We ran HSE06 hybrid DFT on Na4HfTe4 in I-42m, No. 121 and found that its calculated direct band gap is 2.99 eV, its calculated Eg^SOC is 2.74 eV and its calculated SOC-corrected minimum direct gap is 2.87 eV.
When SrTiVO5 in C2/c, No. 15 is calculated with HSE06 hybrid DFT, the calculated direct band gap is 1.88 eV.
We ran HSE06 hybrid DFT on C13H18BrNO2 in P21, No. 4 and found that its calculated direct band gap is 5.27 eV and its calculated Eg^SOC is 5.19 eV.
When SiCl2 in Pnma, No. 62 is calculated with r2SCAN+rVV10, the calculated direct band gap is 2.16 eV.
When RbSrBr3 in R-3 is calculated with HSE06 hybrid DFT, the calculated direct band gap is 5.76 eV, the calculated Eg^SOC is 5.61 eV and the calculated SOC-corrected minimum direct gap is 5.61 eV.
When Cs2CoS2 in Ibam is calculated with HSE06 hybrid DFT, the calculated direct band gap is 3.50 eV.
When Sr2CoMoO6 in Fm-3m is calculated with HSE06 hybrid DFT, the calculated direct band gap is 2.49 eV.
When KCuCoBr5 in C2/c, No. 15 is calculated with HSE06 hybrid DFT, the calculated direct band gap is 1.94 eV.
When Cd2PbSb2 in P-3m1, No. 164 is calculated with HSE06 hybrid DFT, the calculated direct band gap is 0.61 eV, the calculated Eg^SOC is 0.14 eV and the calculated SOC-corrected minimum direct gap is 0.24 eV.
We ran HSE06 hybrid DFT on RbTa(PO4)2 in C2/m, No. 12 and found that its calculated direct band gap is 5.20 eV, its calculated Eg^SOC is 5.02 eV and its calculated SOC-corrected minimum direct gap is 5.14 eV.
When FrAuS in Cmcm, No. 63 is calculated with HSE06 hybrid DFT, the calculated direct band gap is 2.80 eV, the calculated Eg^SOC is 2.50 eV and the calculated SOC-corrected minimum direct gap is 2.68 eV.
We ran HSE06 hybrid DFT on Cs2Bi2PaTe6 in C2/m, No. 12 and found that its calculated direct band gap is 2.31 eV.
We ran r2SCAN meta-GGA on CaSbO(AsO4) in P212121, No. 19 and found that its calculated direct band gap is 4.14 eV and its calculated Eg^SOC is 3.91 eV.
We ran HSE06 hybrid DFT on Na2NiCl2F2 in C2/m, No. 12 and found that its calculated direct band gap is 5.12 eV.
When CaCu3Ga2Ta2O12 in Pn-3, No. 201 is calculated with HSE06 hybrid DFT, the calculated direct band gap is 3.83 eV and the calculated Eg^SOC is 3.82 eV.
We ran HSE06 hybrid DFT on BaGa(BO3)F2 in P63/m and found that its calculated direct band gap is 7.60 eV and its calculated Eg^SOC is 7.22 eV.
We ran HSE06 hybrid DFT on C6H20N3O8P in P21, No. 4 and found that its calculated direct band gap is 6.15 eV and its calculated Eg^SOC is 6.11 eV.
When RbPdAlF6 in Pnma, No. 62 is calculated with HSE06 hybrid DFT, the calculated direct band gap is 3.69 eV.
We ran HSE06 hybrid DFT on Ba2ZnZrS5 in Cmc21 and found that its calculated direct band gap is 1.88 eV and its calculated Eg^SOC is 1.80 eV.
We ran HSE06 hybrid DFT on K3CeU2S6 in C2/m, No. 12 and found that its calculated direct band gap is 0.79 eV.
When CdP2O6 in Pbca, No. 61 is calculated with r2SCAN meta-GGA, the calculated direct band gap is 4.85 eV.
We ran HSE06 hybrid DFT on C5H5NO3SZn in P21/c and found that its calculated direct band gap is 4.32 eV and its calculated Eg^SOC is 4.06 eV.
Measurements on FeGaO3 (rhombohedral, R3c) find a band gap of 2.26 eV (film, nanostructure, UV-vis absorption). We ran HSE06 hybrid DFT on FeGaO3 in P1, No. 1 and found that its calculated direct band gap is 3.58 eV.
When Rb3NaBe2F8 in P-3m1, No. 164 is calculated with GW (G0W0@r2SCAN), the calculated direct band gap is 11.92 eV, the Z factor at the valence band edge is 0.82, the quasiparticle renormalization factor Z at the CBM is 0.91, the calculated Eg^SOC is 11.83 eV and the calculated SOC-corrected minimum direct gap is 11.90 eV.
We ran r2SCAN+rVV10 on CsBiHg2Br8 in P-1 and found that its calculated direct band gap is 2.46 eV and its calculated Eg^SOC is 2.36 eV.
When tolovkite (IrSbS) in P213 is calculated with HSE06 hybrid DFT, the calculated direct band gap is 2.32 eV, the calculated Eg^SOC is 2.08 eV and the calculated SOC-corrected minimum direct gap is 2.18 eV.
We ran HSE06 hybrid DFT on GdAuO3 in Pbcm, No. 57 and found that its calculated direct band gap is 3.67 eV and its calculated Eg^SOC is 3.63 eV.
We ran r2SCAN+rVV10 on C14H14Cl2N2O4Zn in C2/c, No. 15 and found that its calculated direct band gap is 3.86 eV.
When Ba3P4 in Fdd2, No. 43 is calculated with HSE06 hybrid DFT, the calculated direct band gap is 1.09 eV and the calculated Eg^SOC is 1.09 eV.
When RaY2NiO5 in Immm is calculated with HSE06 hybrid DFT, the calculated direct band gap is 4.14 eV and the calculated Eg^SOC is 3.96 eV.
We ran HSE06 hybrid DFT on Lu3TaO7 in P-1, No. 2 and found that its calculated direct band gap is 5.11 eV, its calculated Eg^SOC is 5.02 eV and its calculated SOC-corrected minimum direct gap is 5.02 eV.
We ran HSE06 hybrid DFT on PdSnS in P213, No. 198 and found that its calculated direct band gap is 0.69 eV, its calculated Eg^SOC is 0.31 eV and its calculated SOC-corrected minimum direct gap is 0.68 eV.